First-principles data

compound, symmetry, system, functional, remark, volume [Å³ per atom], lab value
Rh2CuV intermetallic, "Fm-3m, #225", -, GGA-PBEsol, -, 12.8, -
Ta2AlC MAX phase, "P63/mmc, #194", -, BEEF-vdW, -, 14.4, -
potassium nitride (KN3), "R-3m, #166", -, HSE, -, 20.9, KN3 (I4/mcm): volume = 16.62 Å³/atom (diffraction)
silver copper bromide (AgCuBr6), "R-3, #148", -, SevenNet-l3i5 (machine-learned potential), doubtful: it relaxed to a cell whose proportions differ from the given one's by over 8%, 28.5, -
Na2CaMgAs2, P-4m2, -, HISS, -, 26.3, -
HfRhPtIn, I-4m2, -, r²SCAN, -, 17.0, -
Na2AuBi intermetallic, "Cmcm, #63", -, r²SCAN, -, 26.7, -
rubidium sodium zinc oxide (RbNaZnO2), "I4mm, #107", -, LDA, -, 18.5, -
VMnAl intermetallic, "I4mm, #107", -, MACE-MPA-0 (machine-learned potential), -, 12.9, -
CsPtO6I, "P312, #149", -, GGA-PBEsol, -, 17.6, -
NiAs-type BaO, -, (10-10) plane strained biaxially by -2%, PET-OMAD-S+D3(BJ) (machine-learned potential), -, 19.1, -
Nb5Ga intermetallic, "Cmmm, #65", -, HSE, -, 17.3, -
HfMnAu4, P4/mmm, at 4 GPa, MS-B86bl, -, 16.9, -
Lu3Pd6AgAu2, C2/m, -, GGA-PBEsol, -, 16.8, -
CaY2Ag2Au, I4mm, -, r²SCAN, -, 23.9, -
Zn4Te3Se, Amm2, -, GGA-PBEsol, -, 27.9, -
Ac2SH4, "R-3m, #166", -, GGA-PBEsol, -, 16.0, -
Cd2Mg4S5Se, "R3m, #160", -, GGA-PBEsol, -, 23.8, -
titanium molybdenum indium carbide (TiMoInC), "P63mc, #186", -, LAK, -, 15.2, -
RbKCaSnO4, "P2/m, #10", (001) plane strained biaxially by -3%, PBEsol+D3, -, 14.3, -
lutetium niobium nitride (Lu3NbN4), "Cmmm, #65", -, GGA-PBEsol, -, 12.1, -
ordered Si0.5Ge0.5, "Pmma, #51", (010) plane strained biaxially by +1.5%, r²SCAN, -, 21.8, -
Ca6HfS8, Fm-3m, -, optB88-vdW, -, 24.0, -
ordered Cd0.75Zn0.25Se0.75Te0.25, "Pm, #6", -, Stillinger-Weber (force field), -, 27.9, -